Within PBEsol, CdSbP (space group C2) (+1% uniaxial strain parallel to [100]) (remark: without LO-TO splitting) is found to have a top zone-centre optical mode of 416 cm^-1.

β-cristobalite SiO2 (space group I-42d) was studied in HSE06 (remark: without LO-TO splitting), where its top zone-centre optical mode equals 1165 cm^-1. Experimentally, SiO2 (P42/mnm) has a highest zone-centre phonon of 966.2 cm⁻¹ (Raman).

Within vdW-DF3-opt2, Zr3Si3N8 (space group R-3m) (remark: without LO-TO splitting) is found to have a top zone-centre optical mode of 870 cm^-1.

Within PBEsol, TaTiW8 (space group P-1) (remark: without LO-TO splitting) is found to have a top zone-centre optical mode of 312 cm^-1.

Within rVV10, Ti2HgCl4 (space group C2/m) (at 0.5 GPa) (remark: without LO-TO splitting) is found to have a top zone-centre optical mode of 383 cm^-1.

Within PBEsol, PbCrF6 (space group R-3) (remark: without LO-TO splitting) is found to have a top zone-centre optical mode of 580 cm^-1.

Within PET-OMat-S (machine-learned potential), cubic Laves phase TaCr2 (+2.25% biaxial strain parallel to (111), zero out-of-plane strain) (remark: without LO-TO splitting) is found to have a top zone-centre optical mode of 365 cm^-1.

Within r2SCAN, Pb2CGe (space group P63mc) (remark: without LO-TO splitting) is found to have a top zone-centre optical mode of 454 cm^-1.

Within SevenNet-l3i5 (machine-learned potential), WRuIr2 (space group Ama2) (remark: without LO-TO splitting) is found to have a top zone-centre optical mode of 197 cm^-1.

Within PBEsol, KMgBi (space group P4/nmm) (under 8 GPa) (remark: without LO-TO splitting) is found to have a top zone-centre optical mode of 297 cm^-1.

Within PBEsol, Mg2RuGa3 (space group R-3m) (-3% biaxial strain parallel to (0001), zero out-of-plane strain) (remark: without LO-TO splitting) is found to have a top zone-centre optical mode of 353 cm^-1.

ZrSn5O3 (space group P31m) was studied in PET-OMat-S (machine-learned potential) (remark: without LO-TO splitting), where its top zone-centre optical mode equals 596 cm^-1.

Within PBEsol, NbTi2InB (space group P4/mmm) (remark: without LO-TO splitting) is found to have a top zone-centre optical mode of 698 cm^-1.

Within HSE06, Heusler Co2FeSn (space group Fm-3m) (remark: without LO-TO splitting) is found to have a top zone-centre optical mode of 226 cm^-1.

CaRh2ZnSi (space group I4mm) (under 5 GPa) was studied in r2SCAN (remark: without LO-TO splitting), where its top zone-centre optical mode equals 402 cm^-1.

A15 V3Au (space group Pm-3n) (+1.6% biaxial strain in the (110) plane, other dimensions held) was studied in PET-MAD-S 1.6 (machine-learned potential) (remark: without LO-TO splitting), where its top zone-centre optical mode equals 227 cm^-1.

CuHg2InSe4 (space group I-42m) (fixed CuHg2GaSe4 cell) was studied in r2SCAN (remark: without LO-TO splitting), where its top zone-centre optical mode equals 219 cm^-1.

Be4CdTe5 (space group I-4m2) (+1.6% uniaxial strain along [001], other dimensions held) was studied in PBEsol (remark: without LO-TO splitting), where its top zone-centre optical mode equals 509 cm^-1.

Within PET-OMat-S (machine-learned potential), ZnY3N (space group Pmmm) (remark: without LO-TO splitting) is found to have a top zone-centre optical mode of 414 cm^-1.

Within optB88-vdW, RbAgH2I4 (space group I222) (remark: without LO-TO splitting) is found to have a top zone-centre optical mode of 658 cm^-1.

MgTiPtCu (space group F-43m) was studied in EAM (force field) (remark: without LO-TO splitting), where its top zone-centre optical mode equals 326 cm^-1.

Within r2SCAN, NbSb4 (space group C2/c) (remark: without LO-TO splitting) is found to have a top zone-centre optical mode of 221 cm^-1.

RhO2F6 (space group P-1) (under 8 GPa) was studied in rVV10 (remark: without LO-TO splitting), where its top zone-centre optical mode equals 1613 cm^-1.

MgCd2HgSe4 (space group I-42m) (biaxially strained by +2.4% in the (001) plane) was studied in PBEsol (remark: without LO-TO splitting), where its top zone-centre optical mode equals 264 cm^-1.

Within SevenNet-l3i5+D3(BJ) (machine-learned potential), SICl (space group P1) (remark: without LO-TO splitting) is found to have a top zone-centre optical mode of 434 cm^-1.

Within r2SCAN, FeCuN (space group P4/nmm) (remark: without LO-TO splitting) is found to have a top zone-centre optical mode of 535 cm^-1.

chalcopyrite CuBSe2 (biaxially strained by -4.5% in the (100) plane) was studied in PET-OMat-S (machine-learned potential) (remark: without LO-TO splitting), where its top zone-centre optical mode equals 604 cm^-1.

BaWSe4 (space group I41/amd) was studied in r2SCAN (remark: without LO-TO splitting), where its top zone-centre optical mode equals 321 cm^-1.

L12 Ni3Si (+2% uniaxial strain parallel to [110]) was studied in PET-OMAD-S (machine-learned potential) (remark: without LO-TO splitting), where its top zone-centre optical mode equals 336 cm^-1.

Within MACE-MPA-0 (machine-learned potential), RbCrF6 (space group R-3) (biaxially strained by -3.6% in the (0001) plane) (remark: without LO-TO splitting) is found to have a top zone-centre optical mode of 574 cm^-1.

CdO (space group Fm-3m) (biaxially strained by +1.2% in the (001) plane) was studied in BLYP (remark: without LO-TO splitting), where its top zone-centre optical mode equals 257 cm^-1. In experiments on unstrained CdO (rocksalt, Fm-3m), the highest zone-centre phonon is 262 cm⁻¹ (infrared measurements).

K2SnHfSe4 (space group P2/m) (+1.12% shear, axes [100] and [010]) was studied in SOGGA (remark: without LO-TO splitting), where its top zone-centre optical mode equals 183 cm^-1.